[LDA] tetragonal NaCaP [#129]: volume per atom = 26.6 Å3/atom
[rVV10] rhombohedral Sb2Te3 [R-3m]: volume per atom = 34.1 Å3/atom [experiment: volume 31.24 Å³/atom (diffraction)]
[PBEsol] tetragonal BaPdSnSi2 [#107]: lowest ω_opt(Γ) (< 0 if imaginary) = 85.49 cm^-1, ρ_ph(300 K) in the ab plane = 15.23 μΩ·cm, phonon-induced electrical resistivity in the c direction at room temperature = 31.89 μΩ·cm, electron-phonon coupling constant λ = 0.418, conduction-electron mean free path at room temperature = 8.966 nm
[PBEsol] cubic Ba4PoTe3 [#221]: static dielectric constant ε_0 = 13.1
[PBEsol] rhombohedral Ba4CaSe5 [#166], sheared by +1.12% between the [0001] and [1-100] axes: static dielectric constant ε_0 = 13.7
[PBEsol] tetragonal Hf2Ge [#140], sheared by +1.5% between the [001] and [110] axes: mean density of states in a window of roughly ±0.2 eV centred on E_F = 0.390 states/eV per atom, elastic strain energy = 1.565 meV atom⁻¹, shear stress component = 1.776 GPa
[r2SCAN] rhombohedral Ba2Mg3Al [#166]: mean density of states in a window of roughly ±0.2 eV centred on E_F = 0.804 states/eV per atom
[PET-MAD-S 1.6+D3(BJ) (machine-learned potential)] monoclinic Sr3CaSe8 [#3], +1.6% uniaxial deformation along [001]: elastic strain energy = 0.550 meV atom⁻¹, uniaxial normal stress (compression negative) = 0.391 GPa
[r2SCAN] rhombohedral InAl7As5P3 [#160]: ΔH_f = -0.62 eV atom⁻¹
[r2SCAN] orthorhombic InGa2As3 [#20] (remark: without LO-TO splitting): highest-frequency Γ mode without LO–TO splitting = 260 cm^-1
[PBEsol] orthorhombic CoAu2CuSn2 [#71], +0.75% uniaxial deformation along [100] (remark: not the ground state): d_max from Sn to its first coordination shell = 2.860 Å, ⟨ε_⊥⟩ = -0.260 %
[MACE-MPA-0 (machine-learned potential)] rhombohedral TiW2Nb3C3 [#146]: modulus of rigidity (Hill average) = 81.45 GPa, Hill-averaged Young's modulus = 219.1 GPa, c11 = 389.6 GPa, c12 = 157.5 GPa, c13 = 155.7 GPa, c33 = 403.6 GPa
[HISS] orthorhombic Mg3VO4 [#65] (remark: not the ground state): volume per atom = 9.5 Å3/atom
[LDA] NbTi3N4 [Pmmm], on the lattice of HfTi3N4: mean density of states in a window of roughly ±0.2 eV centred on E_F = 0.425 states/eV per atom
[PET-OMat-S (machine-learned potential)] orthorhombic Al5N4As [#44]: B_0 = 147 GPa
[r2SCAN] hexagonal BaHOBr [#186] (remark: without LO-TO splitting): highest-frequency Γ mode without LO–TO splitting = 3749 cm^-1
[PBEsol] triclinic CaMgTl2BrCl5 [#1]: n_avg (long-wavelength limit, mean over directions) = 1.953
[SevenNet-0 (machine-learned potential)] tetragonal FeCo2NiN [#123] (remark: without LO-TO splitting): highest-frequency Γ mode without LO–TO splitting = 560 cm^-1
[r2SCAN+D3(BJ)] monoclinic Ca2Bi2O7 [#12]: CBM effective mass = 0.44 m_0
[PBEsol+DMFT] monoclinic MoPt2S6 [#12]: largest long-lived d-shell local moment in the paramagnetic state = 1.476 Bohr magnetons, largest unscreened (instantaneous) d-shell local moment = 2.182 Bohr magnetons
[SevenNet-0 (machine-learned potential)] orthorhombic As2ZrO5 [#36]: volume per atom = 15.9 Å3/atom
[HSE12s] SrAg2Ga2 [I4/mmm]: B_0 = 54 GPa
[GFN1-xTB (tight binding)] Si3C2Ge [I-4m2], +1.5% biaxial strain in the (100) plane: mean density of states in a window of roughly ±0.2 eV centred on E_F = 0.097 states/eV per atom
[HISS] TaFeRh2 [P4/mmm] (remark: doubtful: it relaxed to a cell whose proportions differ from the given one's by over 8%): lowest ω_opt(Γ) (< 0 if imaginary) = 126.8 cm^-1